RbBe₃H₇ [C2, No. 5] / DFT (r2SCAN) / net magnetic moment: 0.00 μB/atom
ZnCoTe₂O₆ [P2₁, No. 4] / r2SCAN+U / net magnetic moment: 0.00 μB/atom
BaCd₂Zn₂ [I4/mmm, No. 139] / DFT (r2SCAN) / formation energy: -0.25 eV/atom
Mg₂Mo₃O₈ [P6₃mc, No. 186] / DFT (r2SCAN) / formation energy: -2.43 eV/atom
Na₃ZnO(PO₄) [Pna2₁, No. 33] / DFT (r2SCAN) / static dielectric constant: 5.9
CoMnF4 [P2/m] / r2SCAN+U / volume: 12.3 Å³/atom
K3Li2Be6F17 [R-3] / r2SCAN+rVV10 / formation energy: -3.37 eV/atom
Na3Sn2NbN4 [P63/mmc] / hybrid DFT (HSE06) / calculated band gap: 1.72 eV
CdSeO3 [Pnma] / DFT (PBE) / volume: 14.3 Å³/atom; vs experiment: volume 13.43 Å³/atom (298 K, diffraction)
CsKCaSi₄ [P2₁/m, No. 11] / hybrid DFT (HSE06) / calculated band gap: 2.08 eV
Cs₂Hf₄O₉ [C2/m, No. 12] / r2SCANh / volume: 15.1 Å³/atom
Tl₂CdF₄ [Pnnm, No. 58] / DFT (r2SCAN) / volume: 19.8 Å³/atom
ordered Na₀.₅Li₀.₅PO₃ [C222, No. 21] / hybrid DFT (HSE06) / calculated band gap: 6.98 eV
TiTc₂Si [Fm3̄m, No. 225] / DFT (r2SCAN) / formation energy: -0.59 eV/atom
VRe2Ga [P4/mmm], no spin / DFT (r2SCAN) / formation energy: -0.09 eV/atom
KLiHfF₆ [P4/nmm, No. 129] / DFT (r2SCAN) / formation energy: -3.69 eV/atom